Simulation summary

[r2SCAN] NaLiMn2Cl6 (P2_12_12): site magnetic moment (max.) = 4.45 Bohr magnetons, saturation magnetization = 0.00 T, FM stabilisation energy against the most favourable competing order = -37 meV per magnetic atom
[r2SCAN] NpPuAs3Te (P21/m) (remark: the magnetic order is undecided): site magnetic moment (max.) = 4.80 Bohr magnetons, saturation magnetization = 0.39 T, abs((N_↑ − N_↓)/(N_↑ + N_↓)) at EF = 54 %, FM stabilisation energy against the most favourable competing order = -5 meV per magnetic atom
[r2SCAN+U] VTcF6 (R-3): site magnetic moment (max.) = 2.10 Bohr magnetons, saturation magnetization = 0.00 T, FM stabilisation energy against the most favourable competing order = -107.6 meV per magnetic atom
[r2SCAN+U+rVV10] CrCl3 (chromium(III) chloride) (P6_3/mcm): site magnetic moment (max.) = 2.69 Bohr magnetons, saturation magnetization = 0.00 T, FM stabilisation energy against the most favourable competing order = -51 meV per magnetic atom [expt.: CrCl3 (hexagonal): ordered moment 2.7 μB (for Cr, neutron diffraction); CrCl3 (phase not stated): saturation magnetisation 0.388 T (1.5 K)]
[r2SCAN] Li3MnPS (I2_12_12_1): site magnetic moment (max.) = 4.01 Bohr magnetons, saturation magnetization = 0.00 T, FM stabilisation energy against the most favourable competing order = -155 meV per magnetic atom
[PBE] double perovskite La2NiTiO6: site magnetic moment (max.) = 1.52 Bohr magnetons, saturation magnetization = 0.00 T, FM stabilisation energy against the most favourable competing order = -21 meV per magnetic atom [expt.: ordered moment 2.05 μB (for Ni, 1.5 K, neutron powder diffraction)]
[r2SCAN] MnCo6 (R-3): site magnetic moment (max.) = 3.39 Bohr magnetons, saturation magnetization = 2.11 T, abs((N_↑ − N_↓)/(N_↑ + N_↓)) at EF = 64 %, FM stabilisation energy against the most favourable competing order = 98 meV per magnetic atom
[r2SCAN] LiMnS2 (C2/m): site magnetic moment (max.) = 3.59 Bohr magnetons, saturation magnetization = 0.00 T, FM stabilisation energy against the most favourable competing order = -69 meV per magnetic atom
[r2SCAN] FeRuRhGe (F-43m): site magnetic moment (max.) = 3.32 Bohr magnetons, saturation magnetization = 1.01 T, abs((N_↑ − N_↓)/(N_↑ + N_↓)) at EF = 43 %, FM stabilisation energy against the most favourable competing order = 146.6 meV per magnetic atom
[r2SCAN] Ti5VIr2 (P-4m2): site magnetic moment (max.) = 0.73 Bohr magnetons, saturation magnetization = 0.00 T, abs((N_↑ − N_↓)/(N_↑ + N_↓)) at EF = 0.0 %
[r2SCAN+rVV10] FeAlO2F2 (I4_1md): site magnetic moment (max.) = 3.64 Bohr magnetons, saturation magnetization = 0.00 T, FM stabilisation energy against the most favourable competing order = -326.3 meV per magnetic atom
[r2SCAN+U] Rb3V2F9 (R3m): site magnetic moment (max.) = 1.49 Bohr magnetons, saturation magnetization = 0.00 T, FM stabilisation energy against the most favourable competing order = -3 meV per magnetic atom
[r2SCAN] Co5H (C2221): site magnetic moment (max.) = 1.79 Bohr magnetons, saturation magnetization = 1.81 T, abs((N_↑ − N_↓)/(N_↑ + N_↓)) at EF = 61 %, FM stabilisation energy against the most favourable competing order = 135 meV per magnetic atom
[r2SCAN] Eu2HF4 (R-3m): site magnetic moment (max.) = 6.80 Bohr magnetons, saturation magnetization = 1.63 T, FM stabilisation energy against the most favourable competing order = 1 meV per magnetic atom
[r2SCAN+rVV10] CsFeO2 (C2/c): site magnetic moment (max.) = 3.37 Bohr magnetons, saturation magnetization = 0.00 T, FM stabilisation energy against the most favourable competing order = -351.3 meV per magnetic atom [expt.: CsFeO2 (Pbca): ordered moment 3.9 μB (for Fe, neutron powder diffraction)]
[r2SCAN+rVV10] NiCoFe2Se8 (P2/m): site magnetic moment (max.) = 1.24 Bohr magnetons, saturation magnetization = 0.17 T, abs((N_↑ − N_↓)/(N_↑ + N_↓)) at EF = 99 %, FM stabilisation energy against the most favourable competing order = 7 meV per magnetic atom
[r2SCAN] Y2ZnGe (Pmc2_1): site magnetic moment (max.) = 0.18 Bohr magnetons, saturation magnetization = 0.11 T, abs((N_↑ − N_↓)/(N_↑ + N_↓)) at EF = 15 %, FM stabilisation energy against the most favourable competing order = 6.5 meV per magnetic atom
[r2SCAN] Cu2Fe4S7 (C2): site magnetic moment (max.) = 3.33 Bohr magnetons, saturation magnetization = 0.00 T, FM stabilisation energy against the most favourable competing order = -471 meV per magnetic atom
[r2SCAN+rVV10] LiFeI4 (I-4): site magnetic moment (max.) = 3.71 Bohr magnetons, saturation magnetization = 0.00 T, FM stabilisation energy against the most favourable competing order = -16.3 meV per magnetic atom
[r2SCAN] GdYF6 (P-3) (remark: the magnetic order is undecided): site magnetic moment (max.) = 6.88 Bohr magnetons, saturation magnetization = 0.74 T, FM stabilisation energy against the most favourable competing order = 0.0 meV per magnetic atom
[r2SCAN] LuTi2Se4 (C2/m): site magnetic moment (max.) = 1.04 Bohr magnetons, saturation magnetization = 0.00 T, abs((N_↑ − N_↓)/(N_↑ + N_↓)) at EF = 0.0 %, FM stabilisation energy against the most favourable competing order = -4 meV per magnetic atom
[r2SCAN] U5B2C5 (Cmmm) (remark: the magnetic order is undecided): site magnetic moment (max.) = 1.33 Bohr magnetons, saturation magnetization = 0.00 T, abs((N_↑ − N_↓)/(N_↑ + N_↓)) at EF = 0.0 %
[r2SCAN+U+rVV10] MnMoO4 (manganese molybdate) (I-4): site magnetic moment (max.) = 4.00 Bohr magnetons, saturation magnetization = 0.00 T, FM stabilisation energy against the most favourable competing order = -9.6 meV per magnetic atom
[r2SCAN+D4] MoOF3 (molybdenum oxytrifluoride) (I4mm): site magnetic moment (max.) = 0.40 Bohr magnetons, saturation magnetization = 0.00 T, FM stabilisation energy against the most favourable competing order = -92 meV per magnetic atom